- Ti5Sn (P-62m): DFT (r2SCAN) maximum atomic magnetic moment μ$_{max}$ 0.39 μ_B, saturation magnetic polarisation J$_s$ 0.05 T, absolute spin polarisation at the Fermi level 17 %
- BeCaRb$_2$F$_6$ (Fm$\bar{3}$m, No. 225): hybrid DFT (HSE06) computed E$_{gap}$ 9.78 eV
- Mn3Ru (P4/mmm): DFT (r2SCAN) maximum atomic magnetic moment μ$_{max}$ 3.69 μ_B, saturation magnetic polarisation J$_s$ 0.86 T, absolute spin polarisation at the Fermi level 39 %, energy by which FM order is favored over the best competing order -446 meV per magnetic atom
- Zn$_3$CaNa$_2$As$_4$ (Cm, No. 8): r2SCAN+rVV10 average volume per atom 20.1 Å³/atom
- Ti$_3$Mn$_2$LiO$_8$ (C2/m, No. 12): r2SCAN+U maximum atomic magnetic moment μ$_{max}$ 3.98 μ_B, saturation magnetic polarisation J$_s$ 0.00 T, energy by which FM order is favored over the best competing order -14 meV per magnetic atom
- Pt$_2$LaKS$_6$ (C2/m, No. 12): DFT (r2SCAN) bulk elastic modulus 25 GPa
- BeSiN$_2$ (beryllium silicon nitride) (Pca2$_1$, No. 29): DFT (r2SCAN) E$_{form}$ -1.40 eV atom⁻¹
- β-lithium gallate: hybrid DFT (HSE06) computed E$_{gap}$ 5.09 eV; vs observed: band gap 5.2 eV
- ThOSe (thorium oxyselenide) (P4/nmm, No. 129): DFT (r2SCAN) E$_{form}$ -3.23 eV atom⁻¹
- Li$_2$CaSiO$_4$ (lithium calcium silicate) (I$\bar{4}$2m, No. 121): HSEsol average volume per atom 10.0 Å³/atom; vs observed: volume 10.33 Å³/atom (diffraction)
- TlAgTe (P213): r2SCAN+rVV10 magnetic moment 0.00 μB/atom
- HfMnRh2 (Fm-3m): DFT (r2SCAN) maximum atomic magnetic moment μ$_{max}$ 4.10 μ_B, saturation magnetic polarisation J$_s$ 0.90 T, absolute spin polarisation at the Fermi level 6 %, energy by which FM order is favored over the best competing order 80 meV per magnetic atom
- AlIn$_3$Te$_6$ (Cm, No. 8): DFT (r2SCAN) density 4.58 g/cc, E$_{compound}$ − E$_{competing}$ phases 14 meV/atom, cohesive energy per atom 2.90 eV atom⁻¹
- CuF2·2H2O (C2/m): r2SCAN+rVV10 density 3.15 g/cc, E$_{compound}$ − E$_{competing}$ phases -6 meV/atom, cohesive energy per atom 3.68 eV atom⁻¹; vs observed: density 2.93 g/cm³ (monoclinic, 298 K)
- Mo$_2$TiN$_3$ (P$\bar{3}$m1, No. 164): DFT (PBE) E$_{form}$ -0.65 eV atom⁻¹
- SiH$_3$Cl (monochlorosilane) (Cmc2$_1$, No. 36): hybrid DFT (HSE06) computed E$_g$^dir 6.84 eV
- NiIn$_2$S$_4$ (nickel indium sulfide) (P$\bar{3}$m1, No. 164): r2SCAN+rVV10 maximum atomic magnetic moment μ$_{max}$ 1.45 μ_B, saturation magnetic polarisation J$_s$ 0.00 T, energy by which FM order is favored over the best competing order -5 meV per magnetic atom
- HfEuO$_3$ (I4/mcm, No. 140): DFT (r2SCAN) computed E$_{gap}$ 0.59 eV
- WCrTl$_3$Cl$_9$ (R3m, No. 160): DFT (r2SCAN) density 5.18 g/cc, cohesive energy per atom 3.33 eV atom⁻¹
- BaMnAgAs2 (I-4m2): DFT (r2SCAN) maximum atomic magnetic moment μ$_{max}$ 4.04 μ_B, saturation magnetic polarisation J$_s$ 0.39 T, absolute spin polarisation at the Fermi level 99 %, energy by which FM order is favored over the best competing order 74.7 meV per magnetic atom
- InKP$_2$ (P2$_1$, No. 4): r2SCAN+rVV10 shear modulus μ 15.4 GPa, modulus of elasticity in tension 40 GPa
- Ni$_5$Fe$_4$Ge$_3$ (P4/mmm, No. 123): DFT (r2SCAN) bulk elastic modulus 185 GPa
- CaNaP (F$\bar{4}$3m, No. 216): hybrid DFT (HSE06) computed E$_g$^dir 2.76 eV
- Os$_3$W$_4$B$_3$ (P6$_3$mc, No. 186), no spin: DFT (r2SCAN) density 18.15 g/cc, cohesive energy per atom 7.63 eV atom⁻¹, DOS at the Fermi level 0.43 per eV per atom